Compound & Space group & experiment & Method & Remark & Result \\
\hline
claudetite (diarsenic trioxide) & - & formation enthalpy = -312.8 kcal/mol for As4O6 (monoclinic, 298 K) & PET-OMATPES (a learned potential that was trained on r2SCAN), at its own relaxed structure and not DFT's & - & formation energy -1.25 eV/atom \\
YbVO4 & I41/amd & - & rVV10 & - & spin moment of Yb 0.86 μB \\
triclinic Ta$_2$Tl$_4$S$_{11}$ & P$\bar{1}$ & - & LDA & - & calculated least direct gap 1.20 eV \\
cubic Cu$_3$Pt & Pm$\bar{3}$m & formation enthalpy = -43.2 kJ/mol & HSE & - & formation energy -0.18 eV/atom \\
rock-salt praseodymium arsenide & - & formation enthalpy = -73.4 kcal/mol (NaCl structure) & B3LYP & - & formation energy -1.75 eV/atom \\
L21 InZrPd$_2$ & - & - & RPBE & - & volume 18.6 Å³/atom \\
hexagonal AgGdGe & P$\bar{6}$2m & volume = 20.92 Å³/atom (diffraction) & r2SCAN+rVV10 & - & volume 20.8 Å³/atom \\
zincospiroffite (Zn$_2$Te$_3$O$_8$) & - & a = 12.673 Å (powder X-ray diffraction, on the paper's own axes) & GGA-PBE & - & lattice constant a 12.918 Å; lattice constant b 5.290 Å; lattice constant c 12.112 Å; cell angle β 100.03 degrees \\
tetragonal tungsten monoboride & - & bulk modulus = 381 GPa (powder, radial X-ray diffraction in a diamond anvil cell to 36 GPa) & HSE06+D3 & - & bulk modulus 397 GPa \\
monoclinic cadmium metasilicate & - & a = 6.946, b = 7.256, c = 15.07 Å (on the paper's own axes) & HSE & - & lattice constant a 6.986 Å; lattice constant b 7.283 Å; lattice constant c 15.154 Å; cell angle β 95.12 degrees \\
B2 nickel titanium & - & - & revPBE+D3 & - & net magnetic moment 0.00 μB/atom \\
Magnéli phase tetratitanium heptoxide & - & - & rev-vdW-DF2 & - & net magnetic moment 0.07 μB/atom \\
C14 Mn$_2$Hf & - & volume = 14.79 Å³/atom (diffraction) & revPBE+D3 & - & volume 13.7 Å³/atom \\
wulfenite (lead(II) molybdate) & I4$_1$/a & bulk modulus = 72.4 GPa (wulfenite, single crystal, 298 K, adiabatic) & HSE06+D3 & D3 may have made this false & bulk modulus 74 GPa \\
TmZn & Pm-3m & - & revTPSS & - & formation energy -0.34 eV/atom \\
cementite (iron carbide) & Pnma & formation enthalpy = 5.98 kcal/mol (orthorhombic, 298 K) & revPBE & - & formation energy 0.08 eV/atom \\
full-Heusler MnCo$_2$Ge & - & ordered moment = 0.93 μB (for Co, XMCD), ordered moment = 3.6 μB (L21, for Mn) & rVV10 & - & spin moment of Co 1.05 μB; spin moment of Mn 2.92 μB \\
spinel zinc cobaltite & - & - & LAK & - & volume 9.7 Å³/atom \\
WOCl4 & I4 & a = 8.48, c = 3.99 Å & vdW-DF2 & - & lattice constant a 8.679 Å; lattice constant c 4.006 Å \\
tetragonal Au$_2$Lu & I4/mmm & - & PET-OMATPES (a learned potential that was trained on r2SCAN), at its own relaxed structure and not DFT's & - & volume 19.7 Å³/atom \\
orthorhombic Bi$_2$PbS$_4$ & Pnma & a = 11.742, b = 4.081, c = 14.522 Å (diffraction, on the paper's own axes) & AM05 & it relaxed far from the starting structure & lattice constant a 12.156 Å; lattice constant b 4.018 Å; lattice constant c 14.707 Å \\
tetragonal pentavanadium trisilicide & - & - & MS2 & - & net magnetic moment 0.00 μB/atom \\
chalcopyrite manganese germanium diarsenide & - & - & HSEsol & - & lattice constant a 5.818 Å; lattice constant c 10.980 Å \\
ZrCl4 & P2/c & formation enthalpy = -2.0325 eV/atom (polycrystal, 298.15 K, chlorination calorimetry) & PET-OMat (a learned potential that was trained on PBE), at its own relaxed structure and not DFT's & - & formation energy -1.81 eV/atom \\